{"compound": "ordered LiTa0.5Nb0.5O3", "space_group": "R3, No. 146", "method": "DFT (PBE)", "density [g/cm³]": 5.53, "energy above competing phases [meV/atom]": 29, "cohesive energy [eV/atom]": 6.32}
{"compound": "CsKSe", "space_group": "Pnma, No. 62", "method": "HSE06 hybrid DFT", "net magnetic moment [μB/atom]": 0.00}
{"compound": "C6Eu2S", "space_group": "P-3m1, No. 164", "method": "r2SCAN meta-GGA", "density [g/cm³]": 5.38, "energy above competing phases [meV/atom]": -13, "cohesive energy [eV/atom]": 6.53, "states at Fermi level [per eV per atom]": 0.17}
{"compound": "BeSe2Zn", "space_group": "I-42d, No. 122", "method": "HSEsol", "calculated band gap [eV]": 3.45}
{"compound": "Ba3Nb4O13", "space_group": "I4/mmm", "method": "r2SCAN meta-GGA", "formation energy [eV/atom]": -3.05}
{"compound": "stannite CuGaSe4Zn2", "method": "r2SCAN meta-GGA", "formation energy [eV/atom]": -0.71}
{"compound": "PRuSe", "space_group": "P21/c, No. 14", "method": "HSE06 hybrid DFT", "calculated least direct gap [eV]": 2.18}
{"compound": "FN3OSi3", "space_group": "Pm, No. 6", "method": "r2SCAN meta-GGA", "volume [Å³/atom]": 13.8}
{"compound": "Mg3P2Pd", "space_group": "I-42d, No. 122", "method": "r2SCAN meta-GGA", "calculated least direct gap [eV]": 0.94}
{"compound": "Al8Mn3O18", "space_group": "P2/c, No. 13", "method": "r2SCAN+U", "bulk modulus [GPa]": 241}
{"compound": "CoGa5Mg", "space_group": "P4/mmm, No. 123", "method": "r2SCAN meta-GGA", "formation energy [eV/atom]": -0.10}
{"compound": "RbCr4O8", "space_group": "I4/m", "method": "PBEsol+DMFT at 600 K", "magnetic ions' share of the states at the poorer edge of the gap by DMFT, taken as 0 if there is no gap or a wide band sets it [%]": 0.0, "mean lasting moment of the Cr atoms by DMFT [μB]": 2.2}
{"compound": "cubic sodium metaniobate", "expt.": "NaNbO3 (Pbcm): bulk modulus = 157.5 GPa (298 K)", "method": "DFT (PBE)", "bulk modulus [GPa]": 182}
{"compound": "CrPaF7", "space_group": "Imma", "method": "r2SCAN+U", "remark": "the magnetic order is undecided", "largest atomic moment [μB]": 2.60, "magnetisation [T]": 0.00, "size of the spin polarisation at Fermi level [%]": 0.0, "lead of parallel spins over the best other order [meV per magnetic atom]": 0.0}
{"compound": "CrP2", "space_group": "Pnnm", "method": "r2SCAN+rVV10", "net magnetic moment [μB/atom]": 0.00}
{"compound": "CsNaNiP2", "space_group": "Cmcm, No. 63", "method": "r2SCAN meta-GGA", "net magnetic moment [μB/atom]": 0.00}
{"compound": "RbAg(CN)2", "space_group": "I4/mcm", "method": "HSE06 hybrid DFT", "calculated least direct gap [eV]": 2.93}
{"compound": "Co2Nb2TaZr", "space_group": "Fmm2, No. 42", "method": "r2SCAN meta-GGA", "bulk modulus [GPa]": 190}
{"compound": "cesium tetrathiotungstate", "space_group": "Cmc21, No. 36", "method": "HSE06 hybrid DFT", "calculated least direct gap [eV]": 3.09}
{"compound": "FeNa2O3", "space_group": "Cc, No. 9", "method": "r2SCAN meta-GGA", "density [g/cm³]": 3.42, "energy above competing phases [meV/atom]": 38, "cohesive energy [eV/atom]": 4.20}
{"compound": "CrMn3U2", "space_group": "Ama2, No. 40", "method": "DFT (PBE)", "volume [Å³/atom]": 14.5}
{"compound": "Na2Ni3(PO4)2(OH)2", "space_group": "C2/m", "method": "r2SCAN meta-GGA", "net magnetic moment [μB/atom]": 0.00}
{"compound": "NiS4SeTa2", "space_group": "Cmcm, No. 63", "method": "r2SCAN+rVV10", "formation energy [eV/atom]": -1.02}
{"compound": "iron diboride", "space_group": "P6/mmm, No. 191", "expt.": "volume = 8.12 Å³/atom (diffraction)", "method": "r2SCAN meta-GGA", "volume [Å³/atom]": 8.1}